First-principles data

Be₂Si₂Sb₃P (C2) by Boltzmann equation in r2SCAN => share of the lattice thermal conductivity that is tunnelling between modes at 300 K by the Boltzmann equation in r2SCAN 0.05 %, ratio of the best direction's lattice thermal conductivity to the worst's at 300 K by the Boltzmann equation in r2SCAN 1.16, lattice thermal conductivity in its worst direction at 300 K by the Boltzmann equation in r2SCAN 49.08 W/(m K), mean width of the phonons, as a share of their frequency, in r2SCAN at 300 K 0.3 %, mean lattice thermal conductivity at 300 K by the Boltzmann equation in r2SCAN 52.93 W/(m K)
Fe6CoSi (P4/mmm) by r2SCAN => redness a* less yellowness b* -4.4
Fe₈In₂Sn (C2/m), (401̄) face by r2SCAN => surface energy 1.43 J/m2
Sc₆WO₁₂ (R3̄) by Boltzmann equation in the hybrid HSE06 => share of the lattice thermal conductivity that is tunnelling between modes at 300 K by the Boltzmann equation in HSE06 14.49 %, ratio of the best direction's lattice thermal conductivity to the worst's at 300 K by the Boltzmann equation in HSE06 1.29, lattice thermal conductivity in its worst direction at 300 K by the Boltzmann equation in HSE06 5.23 W/(m K), mean width of the phonons, as a share of their frequency, in HSE06 at 300 K 2.8 %, mean lattice thermal conductivity in HSE06 at 300 K 5.73 W/(m K)
GaSiTe (R3̄m) by r2SCAN+rVV10 => lattice thermal conductivity in its best direction at 300 K by the Boltzmann equation in r2SCAN 33.66 W/(m K)
BaMgSb₂ (I4/mmm) by r2SCAN+rVV10 => formation energy -0.93 eV/atom
Mg₃Al₂S₆ (R3), (101̄0) face by r2SCAN+rVV10 => surface energy 0.67 J/m2
KP₅ (Pnma) by r2SCAN => net magnetic moment 0.00 μB/atom
Pr3TbO6 (R-3) by r2SCAN => formation energy -3.63 eV/atom
Mg2HgSe3 (Cc) by r2SCAN+rVV10 => free path beyond which half of the heat is carried at 300 K by the Boltzmann equation in r2SCAN 37.5 nm, mean lattice thermal conductivity with one isotope of each element at 300 K by the Boltzmann equation in r2SCAN 1.28 W/(m K), share of the heat-carrying phonons' scattering that is by four-phonon collisions at 300 K by the Boltzmann equation in r2SCAN 26.7 %
LiAlTiO₄ (Imma) by r2SCAN+U+rVV10 => shear modulus 93 GPa, Young's modulus 234 GPa
Zn₂GeS₄ (I4̄2m) by r2SCAN => density 3.70 g/cm³, energy above competing phases 7 meV/atom, cohesive energy 3.37 eV/atom
Sc12Ni5Sb (Immm) by r2SCAN => shear modulus 34 GPa, Young's modulus 88 GPa
Sc₄SeS₅ (C2/m) by derived from AMSET without the carriers' screening of phonons (r2SCAN's bands fitted to HSE06's, with spin-orbit coupling), and from the phonons' Boltzmann equation (r2SCAN) => peak figure of merit with electrons at 600 K for the lattice scaled from 300 K 0.114
CdZn₄O₅ (I4̄m2), (118) face by r2SCAN => surface energy 1.20 J/m2
ZrMoAl (Amm2) by r2SCAN => resistivity at 300 K of a square wire 8 nm wide in r2SCAN, with any correction for spin-orbit coupling 126.0 μΩ cm, Drude lifetime of the electrons at 300 K in r2SCAN, with any correction for spin-orbit coupling 8.1 fs, phonon-limited resistivity at 77 K by Ziman's formula in r2SCAN, with any correction for spin-orbit coupling 16.29 μΩ cm, plasma energy in r2SCAN, with any correction for spin-orbit coupling 2.31 eV, rise of the phonon-limited resistivity with temperature at 300 K 0.368 % per K, ratio of the highest to the lowest resistivity by direction in r2SCAN, with any correction for spin-orbit coupling 1.22
SrCa₂Ga₄ (Immm), spin-orbit: if heavy by r2SCAN => phonon-limited resistivity at 300 K along the best direction 34.45 μΩ cm, ratio of the highest to the lowest resistivity by direction 2.75, phonon-limited resistivity at 77 K by Ziman's formula in r2SCAN, with any correction for spin-orbit coupling 8.20 μΩ cm, rise of the phonon-limited resistivity with temperature at 300 K in r2SCAN, with any correction for spin-orbit coupling 0.354 % per K, Drude lifetime of the electrons at 300 K in r2SCAN, with any correction for spin-orbit coupling 9.5 fs, plasma energy in r2SCAN, with any correction for spin-orbit coupling 3.33 eV
Zr6ON (P-31c), (10-11) surface by r2SCAN => surface energy 2.02 J/m2
Mg₃IrO₆ (R3̄) by Boltzmann equation in r2SCAN (remark: without scattering by spins) => ratio of the best direction's lattice thermal conductivity to the worst's at 300 K by the Boltzmann equation in r2SCAN 1.09, lattice thermal conductivity in its worst direction at 300 K by the Boltzmann equation in r2SCAN 5.12 W/(m K), mean lattice thermal conductivity at 300 K by the Boltzmann equation in r2SCAN 5.42 W/(m K), mean lattice thermal conductivity in r2SCAN at 300 K in grains of 20 nm 2.53 W/(m K)
strontium orthogermanate (I4/mmm) by HSE06 => electronic permittivity 3.59, lowest optical vibration at Γ 128 cm⁻¹, highest vibration at Γ, with the longitudinal shift 689 cm⁻¹
half-Heusler ScNiSb by HSE06 => theoretical band gap 0.40 eV; vs experiment: band gap = 0.38 eV (Arrhenius fit of resistivity)
Fe₃Ga₄ (C2/m), (001) face by r2SCAN => work function 4.53 eV
NiPdGe₂ (P2₁/m) by r2SCAN => formation energy -0.33 eV/atom
La₄B₂N₅ (C2/m) by r2SCAN, from the optical spectrum => plasma energy of the free electrons 1.98 eV